First-principles data

We ran r²SCAN on tetragonal Sr₂ZrO₄ [P4₂/ncm] and found that its lattice thermal conductivity along a at 300 K by the Boltzmann equation in r2SCAN is 2.37 W/(m K), its lattice thermal conductivity along b at 300 K by the Boltzmann equation in r2SCAN is 2.37 W/(m K), its lattice thermal conductivity along c at 300 K by the Boltzmann equation in r2SCAN is 1.34 W/(m K), its free path beyond which half of the heat is carried at 300 K by the Boltzmann equation in r2SCAN is 2.3 nm, its mean lattice thermal conductivity with one isotope of each element at 300 K by the Boltzmann equation in r2SCAN is 2.03 W/(m K) and its share of the heat-carrying phonons' scattering that is by four-phonon collisions at 300 K by the Boltzmann equation in r2SCAN is 14.4 %.
When Ta5W2 [I4/mmm] is calculated with r2SCAN, from the optical spectrum, the plasma energy of the free electrons is 7.24 eV.
When the rhombohedral CdAl₄Sb₄S (112̄0) surface [R3m] is calculated with r²SCAN, the surface energy is 0.6 J/m².
We ran r2SCAN+rVV10 on tetragonal bismuthyl bromide [P4/nmm] and found that its lattice thermal conductivity along a at 300 K by the Boltzmann equation in r2SCAN is 4.88 W/(m K), its lattice thermal conductivity along b at 300 K by the Boltzmann equation in r2SCAN is 4.88 W/(m K), its lattice thermal conductivity along c at 300 K by the Boltzmann equation in r2SCAN is 0.96 W/(m K), its free path beyond which half of the heat is carried at 300 K by the Boltzmann equation in r2SCAN is 19.9 nm, its mean lattice thermal conductivity with one isotope of each element at 300 K by the Boltzmann equation in r2SCAN is 3.59 W/(m K) and its share of the heat-carrying phonons' scattering that is by four-phonon collisions in r2SCAN with dispersion forces at 300 K is 13 %.
We ran r²SCAN on monoclinic HfSnSi₄O₁₂ [C2/c] and found that its electronic permittivity is 2.88, its lowest optical vibration at Γ is 25 cm⁻¹ and its highest vibration at Γ, with the longitudinal shift is 1239 cm⁻¹.
We ran r2SCANh on orthorhombic indium(II) chloride [Pnna] and found that its energy of formation is -1.2 eV per atom. When InCl2 (phase not stated) is measured, the formation enthalpy is -362.9 kJ/mol, or -1.254 eV/atom (298 K).
We ran r2SCAN+rVV10 on Sr2Ir2Sn [Immm] and found that its density is 9.30 g/cm³, its energy above competing phases is 66 meV/atom, its cohesive energy is 4.98 eV/atom and its states at Fermi level is 0.56 per eV per atom.
We ran r2SCAN+rVV10 on monoclinic ditellurium pentoxide [P2₁] and found that its energy of formation is -1.1 eV per atom.
When trigonal Al₂WO₆ [P3̄1m] is calculated with r²SCAN, the energy of formation is -2.8 eV per atom.
When the cubic NaSr₄B₃N₆ (110) surface [Im3̄m] is calculated with r²SCAN (remark: may be polar), the surface energy is 1.3 J/m².
We ran Boltzmann equation in r2SCAN+rVV10, with Se's mass set to 32.1 on MgCd2Se3 [Imm2] (temperature: 300, mass of: Se, mass: 32.1) and found that its share of the lattice thermal conductivity that is tunnelling between modes at 300 K by the Boltzmann equation in r2SCAN, with one element's mass changed is 1.13 %, its share of the heat-carrying phonons' scattering that is by four-phonon collisions at 300 K by the Boltzmann equation in r2SCAN, with one element's mass changed is 25.6 %, its free path beyond which half of the heat is carried at 300 K by the Boltzmann equation in r2SCAN, with one element's mass changed is 143.9 nm, its lattice thermal conductivity along a at 300 K by the Boltzmann equation in r2SCAN, with one element's mass changed is 7.64 W/(m K), its lattice thermal conductivity along b at 300 K by the Boltzmann equation in r2SCAN, with one element's mass changed is 5.13 W/(m K) and its lattice thermal conductivity along c at 300 K by the Boltzmann equation in r2SCAN, with one element's mass changed is 6.35 W/(m K).
We ran r²SCAN on Zr5S2 [C2/c] and found that its volume is 20 Å³ per atom.
When orthorhombic Hf₃NiN [Cmcm] is calculated with the Boltzmann equation for a metal (on r2SCAN's electron-phonon coupling, with PBEsol's spin-orbit correction), the mean free path of electrons at 300 K in r2SCAN, with any correction for spin-orbit coupling is 5.9 nm, the phonon-limited resistivity at 300 K in r2SCAN, with any correction for spin-orbit coupling is 34.75 μΩ cm, the resistivity at 300 K of a square wire 8 nm wide in r2SCAN, with any correction for spin-orbit coupling is 38.0 μΩ cm, the Drude lifetime of the electrons at 300 K in r2SCAN, with any correction for spin-orbit coupling is 13.8 fs, the ratio of the highest to the lowest resistivity by direction in r2SCAN, with any correction for spin-orbit coupling is 1.65 and the phonon-limited resistivity at 300 K along the best direction in r2SCAN, with any correction for spin-orbit coupling is 25.88 μΩ cm.
When cubic lithium hydride [Fm3̄m] (temperature: 300) is calculated with PBEsol, the lattice thermal conductivity along c at 300 K by the Boltzmann equation in PBEsol is 25.96 W/(m K). Experimentally, LiH (Fm-3m) has a thermal conductivity of 15 W/(m K) (300 K).
When RuIr3O8 [Immm] is calculated with Meep, on r2SCAN, the wire-grid extinction ratio at 365 nm is 13.7 dB and the wire-grid transmittance at 365 nm is 74 %.
We ran r²SCAN on trigonal MgAs₂O₆ [P3̄1m] and found that its density is 5.00 g/cm³, its energy above competing phases is -49 meV/atom and its cohesive energy is 4.49 eV/atom.